We ran PBE+D3(BJ) on As₂Se₃ (C2/m) and found that its lattice constant a is 13.21 Å, its lattice parameter b is 3.747 Å, its c-axis lattice parameter is 9.258 Å, its mass density is 5.639 g/cc, its avg. NN distance rNN is 2.537 Å and its angle between the a and c axes of the conventional cell is 96.08 degrees. Experiment gives As2Se3 (C2/m) a = 13.37, b = 3.73, c = 9.31 Å (powder, diffraction, on the paper's own axes). Experiment gives As2Se3 (amorphous) a density of 4.63 g/cm³. When CuPt-ordered In₀.₅Ga₀.₅P is calculated with DFT (r2SCAN), the lattice constant a is 4.013 Å, the c-axis lattice parameter is 19.75 Å, the mass density is 4.458 g/cc, the avg. NN distance rNN is 2.409 Å and the shortest interatomic distance is 2.353 Å.